Computed values

crystal	symmetry	system	functional	remark	result	measured
tetragonal HgZn(SeCN)$_{4}$	I$\bar{4}$	-	DFT (r2SCAN)	-	atomic volume 22.2 Å^3/atom	volume = 21.32 Å³/atom (293 K, diffraction)
monoclinic Nb$_{2}$Te$_{3}$	C2/m	-	r2SCAN+rVV10	-	calculated density 7.62 g cm⁻³; energy relative to the most stable decomposition products 19 meV/atom; E$_{coh}$ 4.75 eV/atom; DOS at E$_{F}$ 0.41 per eV per atom	-
tetragonal HoSbTe	P4/nmm	-	r2SCAN+rVV10	-	calculated density 8.32 g cm⁻³; energy relative to the most stable decomposition products -50 meV/atom; DOS at E$_{F}$ 0.20 per eV per atom	-
Ti2AsPo2	R-3m	-	r2SCAN+rVV10	-	atomic volume 24.4 Å^3/atom	-
BaAlBS4	I222	-	DFT (r2SCAN)	-	formation energy -1.39 eV/atom	-
CrSi2	I4/mmm	-	DFT (PBEsol)	-	calculated density 5.16 g cm⁻³; DOS at E$_{F}$ 0.10 per eV per atom	CrSi2 (hexagonal, P6222): density = 5 g/cm³ (theoretical density)
tetragonal LiBiS$_{2}$	I4$_{1}$/amd	-	r2SCAN+rVV10	-	calculated density 5.46 g cm⁻³; energy relative to the most stable decomposition products 13 meV/atom; E$_{coh}$ 3.43 eV/atom	-
rhombohedral Mn$_{3}$MoO$_{6}$	R3	-	r2SCAN+U	the magnetic order is undecided	total magnetic moment per atom 0.50 μB per atom	-
tetragonal HfSiSe	P4/nmm	-	r2SCAN+rVV10	-	atomic volume 18.1 Å^3/atom	volume = 18.27 Å³/atom (diffraction)
tetragonal NaPd$_{2}$In	I4/mmm	temperature: 300	self-consistent phonons (a learned potential corrected by PBEsol, on DFT's structure as the potential relaxed it when warm)	-	lowest static phonon frequency in the supercell at room temperature from SCPH with a PBEsol-corrected machine-learning potential 32 cm-1; static frequency ω of the lowest-lying unit-cell-doubling phonon at room temperature by SCPH on a PBEsol-corrected potential 32 cm-1; static frequency of the lowest zone-centre optic mode at room temperature from SCPH using a potential corrected to PBEsol 105 cm-1; σ^A (300 K, SCPH, PBEsol-corrected MLIP) 0.25; average atomic volume at room temperature calculated within SCPH on a PBEsol-corrected potential 17.01 Å^3/atom; vibrational free energy at room temperature (SCPH, PBEsol-corrected ML potential) -35.7 meV/atom	-
Na2CdSnS4	I-42m	-	DFT (r2SCAN)	-	total magnetic moment per atom 0.00 μB per atom	-
orthorhombic BaSiN$_{2}$	Cmce	-	DFT (r2SCAN)	-	static dielectric constant ε$_{0}$ 15.2	-